{"formula": "Ta3NbC3Si", "sg": "Immm", "xc": "LDA", "formation energy [eV/atom]": -0.26}
{"formula": "Li2PdBr4", "sg": "P4/mmm", "xc": "PET-OMAD-S (machine-learned potential)", "formation energy [eV/atom]": -1.02}
{"formula": "PbSrTi2O6", "sg": "P4/mmm", "xc": "PBE", "formation energy [eV/atom]": -2.69}
{"formula": "LiMnO2", "sg": "R3m", "xc": "PBE", "remark": "not the ground state", "formation energy [eV/atom]": -1.72, "experiment": "LiMnO2 (Pmmn): formation enthalpy = -839.4 kJ/mol (powder, 300 K)"}